Calculated properties

## Na<sub>2</sub>BrCl [Cmmm, #65]
GGA-PBEsol results
atomic volume: 33 A^3/atom

## CuKC<sub>2</sub> [P4<sub>2</sub>/mmc, #131]
HSE results
atomic volume: 24 A^3/atom
observed: volume = 22.92 Å³/atom (diffraction)

## Al<sub>2</sub>In [R-3m, #166]
MACE-MPA-0 (machine-learned potential) results
atomic volume: 24 A^3/atom

## Al<sub>2</sub>GaNiRh<sub>2</sub>Ti<sub>3</sub> [Amm2, #38]
HSE results
atomic volume: 14 A^3/atom

## rhombohedral bismuth telluride [R-3m, #166], -3% strain applied along the [11-20] axis
r2SCAN+rVV10 results
atomic volume: 35 A^3/atom
observed: unstrained Bi2Te3 (R-3m): volume = 33.87 Å³/atom (diffraction)

## Al<sub>2</sub>SrP<sub>2</sub> [P6<sub>3</sub>/mmc, #194]
GGA-PBEsol results
atomic volume: 22 A^3/atom

## AlKS<sub>2</sub> [Ama2, #40]
LDA results
atomic volume: 27 A^3/atom

## ZnBeSeTe [R3m, #160]
HSE results
atomic volume: 23 A^3/atom